[PET-OMat-S (machine-learned potential)] W2CoRuCu3Ni in C2/m, No. 12: G_VRH = 59.76 GPa, E_VRH = 164.2 GPa, highest zone-center phonon frequency of the computed cell = 245.2 1/cm, VRH Poisson's ratio = 0.374, aggregate compressional wave velocity V_P = 4.870 km/s, polycrystalline transverse sound velocity = 2.187 km/s
[r2SCAN meta-GGA] SrMnGe in P4/nmm, (100) surface, 4.0 Å film: density of states within about 0.2 eV of the Fermi energy = 0.929 states/eV per atom, near-E_F spin polarization = 4.86 %, maximum local spin moment = 3.452 μB
[r2SCAN meta-GGA] Pd2InF8 in C2/m, No. 12, oxygen dopant on a fluorine site (site 3 of 3), 1 in 24: substitution energy = 2.7 eV
[HSE06+D3(BJ)] TiPtTe4 in P-3m1, No. 164, neutral vacant tellurium site (next to 3 Pt), 24-atom cell, from the pure elements (remark: doubtful: it includes the strain energy of another functional's geometry): formation energy = 2.4 eV
[GGA-PBEsol] Ca2Ni2GaC(100) slab in Immm, No. 71, 4.0 Å film: vacuum work function = 3.5 eV
[GGA-PBEsol] matlockite-type BaFI(100) slab in P4/nmm, No. 129, 11.5 Å film: electron affinity χ = 1.5 eV
[MACE-MPA-0 (machine-learned potential)] orthorhombic SrSnO3 in Pnma, No. 62: V/N = 14 Å3/atom [observed: volume 13.07 Å³/atom (diffraction)]
[r2SCAN meta-GGA] TiCl2, vanadium dopant on a titanium site in a sheet, 1 in 12: VBM depth below vacuum = 4.0 eV
[r2SCAN meta-GGA] Sr2Ag2Ge, (010)-oriented slab, about 12 Å thick (on the ordered crystal's own axes), with Cd for the outermost Ag: density of states within about 0.2 eV of the Fermi energy = 0.385 states/eV per atom
[DFT-LDA] MgRuO4 in Pnc2, neutral Mg vacancy, 24-atom cell: density of states within about 0.4 eV of the Fermi energy = 0.459 states/eV per atom
[HISS] NbVAu10 in C2/m, No. 12 (remark: not the ground state; doubtful): V/N = 18 Å3/atom
[GGA-PBEsol] Tl2PtCl4Br2 in I4/mmm, No. 139: ΔE_f = -0.8 eV/atom